According to r2SCAN shifted to the HSE06 gap, Y6CrGe2S14 (P1) has a calculated onset above band gap of 0.02 eV, an onset of direct absorption at 10 per μm of 4.19 eV, a direct absorption at 589 nm of 2.9 per μm and an efficiency of an ideal solar cell 0.5 μm thick by direct absorption of 23.5 %. According to r²SCAN, monoclinic Co7Ge3 (C2/m) has an electrons per atom (filled shells, Co 3d) of 7.9, a band centre from the Fermi level (filled shells, Co 3d) of -2.61 eV, an electrons per atom (filled shells, Ge 4s) of 1.4, a band centre from the Fermi level (filled shells, Ge 4s) of -10.15 eV, an electrons per atom (filled shells, Ge 4p) of 3.1 and a band centre from the Fermi level (filled shells, Ge 4p) of -5.01 eV. At the r²SCAN level, ZrTi3Co4 (P4/mmm) shows a calculated band gap of 0.00 eV. According to r2SCAN+rVV10, rhombohedral As3Ba8Br4Sb (R-3m) has a mean Bader charge (Ba) of 1.36 e, a mean Bader charge (Sb) of -1.82 e, a mean Bader charge (As) of -1.88 e and a mean Bader charge (Br) of -0.86 e. According to GW (G0W0@r2SCAN), tetragonal AgGaMg2S4 (I-42m) has a calculated band gap of 3.72 eV. At the r2SCAN+rVV10 level, CaHfSb (P4/nmm) shows a unscreened plasma energy of free electrons of 2.87 eV, a least unscreened plasma energy over polarisations of 0.85 eV, a lowest plasmon of 14.85 eV, an interband onset of 0.55 eV, a sunlight absorbed by an opaque piece of 57 % and a daylight through a 10 nm film of 45 %. At the r²SCAN level, tetragonal AgAl3La (I4mm) shows an electrons per atom (filled shells, Al 3p) of 2.2 and a band centre from the Fermi level (filled shells, Al 3p) of -2.89 eV. At the r2SCAN+rVV10 shifted to the HSE06 gap level, triclinic C12H10Cl2HgN4 (P-1) shows a refractive index at 589 nm (at 21° from c) of 1.77, a refractive index at 589 nm (at 48° from b) of 1.88 and a refractive index at 589 nm (at 37° from a) of 1.98. At the r2SCAN+rVV10 level, ZrSn2Cl8 (C2/m) shows a hole density of states mass of 2.4 m_e, an effective density of valence states at 300 K of 9.1e+19 per cm³ and a distance to the next valence band of 0.36 eV. According to r2SCAN+rVV10, monoclinic indium sesquitelluride (In2Te3) (C2/m) has a band centre from the Fermi level (filled shells, Te 5p) of -2.04 eV. At the r²SCAN level, orthorhombic Mg2NiZn2 (Ibam) shows an electrons per atom (filled shells, Ni 3d) of 9.1, a band centre from the Fermi level (filled shells, Ni 3d) of -1.87 eV, an electrons per atom (filled shells, Zn 3d) of 10 and a band centre from the Fermi level (filled shells, Zn 3d) of -7.63 eV. At the r2SCAN+U level, perovskite samarium manganite (remark: 4f levels left out; 4f moments left out) shows a gap slope with pressure of -42.8 meV/GPa, a calculated gap slope with log volume of 6.82 eV, a calculated least direct gap slope with log volume of 6.71 eV, a log moment slope with log volume of 0.16 and a hydrostatic bulk modulus of 159 GPa. As measured, it has a bulk modulus of 149 GPa (orthorhombic perovskite, 300 K, synchrotron powder XRD in diamond anvil cell). At the r2SCAN+rVV10 level, triclinic C7H3Cl2NO4 (P-1) shows a formation energy of -0.31 eV/atom. According to r²SCAN, tetragonal InNi12Sn3 (P4/mmm) has a volume of 12.6 Å³/atom. According to r²SCAN, orthorhombic Ca3P2Pd7 (Cmmm) has a mean Bader basin volume (Ca) of 12.8 Å³, a mean Bader basin volume (Pd) of 20.6 Å³ and a mean Bader basin volume (P) of 16.2 Å³. At the r²SCAN level, tetragonal Pd2RhSb (P4/mmm) shows a formation energy of -0.31 eV/atom. According to r²SCAN, orthorhombic Co2InZn (Pmmm) has an absorption of a small sphere in water (400 to 700 nm) of 16 μm²/μm³ and an absorption of a small sphere in water (700 to 1350 nm) of 10 μm²/μm³. According to r²SCAN, triclinic Mn8Ta3W (P1) has a plasma frequency of 1.82 eV, a rms Fermi velocity of 1.43 ×10⁵ m/s, a resistivity times mean free path of 23.0 ×10⁻¹⁶ Ω m², a lowest plasma frequency of 1.78 eV, a highest plasma frequency of 1.85 eV and a resistivity times mean free path along best axis of 21.2 ×10⁻¹⁶ Ω m². At the r2SCAN+rVV10 level, K2PbSeS (P21/m) shows a mean Bader charge (K) of 0.81 e, a mean Bader charge (Pb) of 0.69 e, a mean Bader charge (Se) of -1.09 e and a mean Bader charge (S) of -1.22 e. According to r2SCAN+rVV10, triclinic C22H30MnN12O8 (P-1) has a magnetisation of 0.089 T. At the r²SCAN level, GdIrSi (Pnma) shows an electrons per atom (filled shells, Si 3p) of 2.8 and a band centre from the Fermi level (filled shells, Si 3p) of -3.72 eV. According to r²SCAN, tetragonal CuPtTi2 (P4/mmm) has a log moment slope with log volume of 0.73 and a hydrostatic bulk modulus of 162 GPa. According to r²SCAN, monoclinic calcium closo-dodecaborate (CaB12H12) (C2/c) (remark: elastically unstable) has an elastic constant (C46) of -1.7 GPa. At the r²SCAN level, tetragonal NbRuTa6 (I4/mmm) shows a permittivity at 633 nm (ε1) of -2.3 and a permittivity at 633 nm (ε2) of 23.